Calculated properties

Compound & Symmetry & Case & Functional & Remark & Result & experiment \\
\hline
CMoNTi2W & #44 & (001)-plane biaxial strain: +0.5% & PBE & - & electronic DOS in a window of about ±0.2 eV centered on the Fermi energy 0.828 states/eV per atom; strain energy E$_s$ 0.914 meV atom⁻¹; average in-plane stress (σ$_{xx}$ + σ$_{yy}$)/2 (tensile > 0) 2.318 GPa & - \\
monoclinic Sr$_2$ScTaO$_6$ & C2/c & (001) in-plane biaxial strain of +1% & PBE0 & - & calculated E$_g$ 5.81 eV & - \\
hexagonal close-packed silver & - & starting from hexagonal close packing & revTPSS & doubtful: it includes the strain energy of another functional's geometry & ΔE (vs. R$\bar{3}$m phase) 2.68 meV atom⁻¹ & - \\
monoclinic yttrium disilicate (Y$_2$Si$_2$O$_7$) & P2$_1$/m & - & LDA & - & calculated E$_g$ 5.22 eV & - \\
cubic zinc telluride & - & - & bond-order (force field) & - & average volume per atom 27.4 Å³/atom & volume 28.08 Å³/atom (diffraction) \\
Cd2ZnSeTe2 & P3m1 & - & PBE & - & average volume per atom 31.5 Å³/atom & - \\
hexagonal Ti$_3$Pt$_3$GeSi$_2$ & P$\bar{6}$2m & - & PBE & doubtful: it includes the strain energy of another functional's geometry & formation energy per atom -0.88 eV/atom & - \\
CdI2-type magnesium chloride & - & - & PBE+D3(BJ) & - & calculated E$_g$ 5.55 eV & MgCl2 (R-3m): band gap 9.2 eV \\